First-principles data

optPBE-vdW gives beta-HgS [F-43m] (+2% biaxial strain in the (001) plane) (remark: without LO-TO splitting) a top zone-centre optical mode of 151 1/cm. Measurements on HgS (F-43m) find a highest zone-centre phonon of 177 cm⁻¹ (film, optical spectra).